DFT results

compound & symmetry & case & theory & remark & result & lab value \\
\hline
Ti$_{3}$Ni$_{4}$Ge$_{2}$SnSi & Imm2 & - & TM & doubtful: it includes the strain energy of another functional's geometry & mixing enthalpy with respect to Immm Ti$_{3}$Ni$_{4}$Ge$_{2}$Si$_{2}$ and Immm Ti$_{3}$Ni$_{4}$Ge$_{2}$Sn$_{2}$ 3.828 meV/atom & - \\
Ag2HgGeS2Se2 & Fmm2 & (110) surface, 8.6 Å film & optPBE-vdW & - & calculated bandgap energy 0.68 eV & - \\
stannite Cu$_{2}$HgSnSe$_{4}$ & I$\bar{4}$2m & In on the Sn site, substitution level 1/5 & r2SCAN & - & ΔE$_{sub}$ -0.53 eV & - \\
HfSeTe & P21/m & sheet, 1 layer & r²SCAN+D3(BJ) & - & electron affinity χ 4.80 eV & - \\
SrMg$_{2}$Rh$_{2}$ & P4/mbm & (100)-oriented surface, 3.9 Å thick film & HISS & - & calculated bandgap energy 0.00 eV & - \\
CsAgCl$_{3}$ & I4/mmm & neutral C at an interstitial site, relative to the pure elements, supercell of 40 atoms & r²SCAN+SOC & doubtful: it includes the strain energy of another functional's geometry & formation enthalpy 3.28 eV & - \\
MgPbSe2 & C2/m & (100) surface, 4.0 Å film & r2SCAN & - & surface energy γ 0.33 J m⁻² & - \\
Y$_{6}$Ru$_{5}$Ag & - & (001) film, ~7 Å thick ({110} of the parent cubic lattice), outermost Ru replaced by Rh & HSE06 & - & work function 3.46 eV & - \\
SrZnSb$_{2}$ & I4/mmm & - & PET-OMat-S (machine-learned potential) & - & G$_{H}$ 18.95 GPa; VRH-averaged elastic modulus E 48.39 GPa; elastic modulus C$_{11}$ 71.42 GPa; elastic modulus C$_{12}$ 33.59 GPa; elastic modulus C$_{13}$ 18.19 GPa; elastic modulus C$_{33}$ 51.56 GPa & - \\
RhCo & I4$_{1}$/amd & - & PBEsol & - & bulk modulus B$_{0}$ 226 GPa & - \\
Sr2MnWO6 & P2_1/c, monoclinic & - & r²SCAN+rVV10 & not the ground state & maximum site-projected spin moment 4.287 μ_B & ordered moment = 4.54 μB (for Mn, 2.4 K, neutron powder diffraction) \\
PdPtGe & P6$_{3}$mc & neutral Pt interstitial, calculated in a cell of 36 atoms & r2SCAN & - & D(E) averaged from about 0.4 eV below to about 0.4 eV above E$_{F}$ 0.335 states/eV per atom & - \\
CaNiAgGe & P4/nmm & Ga on the Ge site, substitution level 1/8 & HSE06 & - & D(E) averaged from about 0.4 eV below to about 0.4 eV above E$_{F}$ 0.436 states/eV per atom & - \\
CuAsSe2 & Pna21 & (100) surface, 3.8 Å film & r2SCAN & - & surface energy γ 0.12 J m⁻² & - \\
TiCoNiZn & F$\bar{4}$3m & (110)-oriented surface, 8.1 Å thick film & HSE06 & - & D(E) averaged from about 0.2 eV below to about 0.2 eV above E$_{F}$ 0.450 states/eV per atom & - \\
AuAg & Pmma & (001) surface, 20.0 Å film & SevenNet-l3i5 (machine-learned potential) & - & surface energy γ 0.65 J m⁻² & - \\
CuPtSb & F$\bar{4}$3m & neutral Pt vacancy, calculated in a cell of 24 atoms & HSE06 & - & D(E) averaged from about 0.4 eV below to about 0.4 eV above E$_{F}$ 0.400 states/eV per atom & - \\
Cd5Hg3O8 & P1 & - & HSE06+D3(BJ) & doubtful: it includes the strain energy of another functional's geometry & mixing enthalpy with respect to Pnma HgO and Pnma CdO 21.98 meV/atom & - \\
Rb$_{2}$PtBr$_{2}$I$_{4}$ & I4/mmm & - & PBEsol & - & calculated largest energy gap near the Fermi level 0.214 eV; calculated E$_{gap}$ (HOMO-LUMO) 0.214 eV & - \\
YbPd4Pt & Cmmm & - & SevenNet-0 (machine-learned potential) & - & ΔE$_{f}$ -0.48 eV per atom & - \\
SbAlO3 & R3m & - & Hartree-Fock & - & volume per atom 11.8 A^3/atom & - \\
Li$_{2}$InGaS$_{4}$ & I$\bar{4}$ & Sn on the In site, substitution level 1/4 & PBEsol & doubtful & total magnetization of the cell 0.109 μ_B; maximum site-projected spin moment 0.021 μ_B & - \\
Ta$_{5}$W$_{2}$ & R$\bar{3}$m & neutral Ta-on-W antisite defect, W-rich environment, 28 atoms per supercell & PBEsol & - & formation enthalpy 0.38 eV & - \\
HfRhNi$_{2}$ & P4/mmm & Pd on the Rh site, substitution level 1/8 & PBEsol & - & D(E) averaged from about 0.4 eV below to about 0.4 eV above E$_{F}$ 0.834 states/eV per atom; total magnetization of the cell 0.000 μ_B; maximum site-projected spin moment 0.000 μ_B & - \\